Calculated properties

Y2Zn2Al4SiGe (Amm2) by PET-OMat-S (machine-learned potential) -> bulk elastic modulus 77 GPa
A15 V3Au (Pm-3n), -1.2% biaxial strain in the (001) plane by DFT-HSE06 -> average volume per atom 13.8 Å3/atom [experimental value: unstrained V3Au (Pm-3m): volume 15.57 Å³/atom (diffraction)]
KLiGeF$_{6}$ (P312, trigonal) by SOGGA11 -> calculated band gap E$_{g}$ 6.66 eV
La$_{4}$Ru$_{4}$SiGe$_{3}$ (I4mm, tetragonal) by PET-OMAD-S (machine-learned potential) -> average volume per atom 21.4 Å3/atom
MgGa$_{2}$SnAs$_{4}$ (I$\bar{4}$2m, tetragonal) by DFT-PBEsol -> calculated direct band gap 0.297 eV
Cu2CdGeTe4 (I-42m) by DFT-HSE06 -> calculated band gap E$_{g}$ 0.75 eV
Mn$_{2}$IrB$_{2}$ (Cmmm, orthorhombic) by DFT-PBEsol -> E$_{form}$ -0.39 eV per atom
SrPtGa$_{2}$Si (I4mm, tetragonal) by DFT-r2SCAN -> average volume per atom 19.8 Å3/atom
HfO2 (P-3m1) by r2SCAN+D3(BJ) (remark: without LO-TO splitting) -> highest-frequency Γ mode without LO–TO splitting 568 cm-1 [experimental value: HfO2 (P21/c): highest zone-centre phonon 773 cm⁻¹ (Raman scattering)]
Co$_{2}$N (Pnnm, orthorhombic), under +1.8% shear between [001] and [100] by PET-OMAD-S (machine-learned potential) -> softest optical mode frequency at q = 0 (negative if unstable) 119.6 cm-1
tetragonal ordered Rb0.5K1.5Se (P-4m2) by B1WC -> calculated direct band gap 2.997 eV
CaMgAu$_{2}$ (P4/mmm, tetragonal) by DFT-HSE06 -> softest optical mode frequency at q = 0 (negative if unstable) 58.49 cm-1